Calculated properties

According to HISS, La2YBiTe2 (C2) has a calculated E_g of 0.00 eV.

According to DFT-LDA, the (100) surface of Pd3Au (I4/mmm) (5.9 Å film) has a calculated E_g of 0.00 eV.

At the HSE06 hybrid DFT level, Ba2Zn3TlSn4 (P-4m2) shows a calculated E_g of 0.00 eV.

According to r²SCAN+rVV10, a 2D form of Sn3O4 (P21/c) (N = 2 layers) has a calculated E_g of 2.29 eV. When Sn3O4 (P21/c) is measured, the band gap is 2.61 eV (nanostructure, diffuse reflectance).

According to HSEsol, a (001)-oriented surface of IrCo8 (I4/mmm) (7.0 Å thick film) has a calculated E_g of 0.00 eV.

According to HSE06 hybrid DFT, a (100) film of V2MnPd8 (about 13 Å thick (on the ordered crystal's own axes)) has a calculated E_g of 0.00 eV.

According to r²SCANh, SrAu2SnS4 (I222) has a calculated E_g of 1.47 eV.

At the HSE06 hybrid DFT level, RuRhAlSi (F-43m) shows a calculated E_g of 0.00 eV.

According to HSE06 hybrid DFT, a (010)-oriented surface of double perovskite Ca2ScSbO6 (8.5 Å thick film) has a calculated E_g of 3.95 eV.

According to r2SCAN meta-GGA, a (110) film of Ba2AuP (about 8 Å thick (on the ordered crystal's own axes), with As for the outermost P) has a calculated E_g of 0.43 eV.

According to HSE06 hybrid DFT, a (110)-oriented surface of RhPt2Zn3 (P4/mmm) (10.7 Å thick film) has a calculated E_g of 0.00 eV.

At the HSE06 hybrid DFT level, a (10-11)-oriented surface of Ga2Al3 (R-3m) (7.5 Å thick film) shows a calculated E_g of 0.00 eV.

At the r2SCAN meta-GGA level, SrAu2Sn2 (P4/nmm) shows a calculated E_g of 0.00 eV.

At the HSE06 hybrid DFT level, the (110) surface of Hf2VC3 (I4/mmm) (9.0 Å film) shows a calculated E_g of 0.00 eV.

At the GW (G₀W₀@r²SCAN) level, a 2D form of Na2ZrCl6 (R-3) (N = 2 layers) shows a calculated E_g of 7.20 eV.

At the rev-vdW-DF2 level, Sc2InAlN4 (P4mm) shows a calculated E_g of 0.19 eV.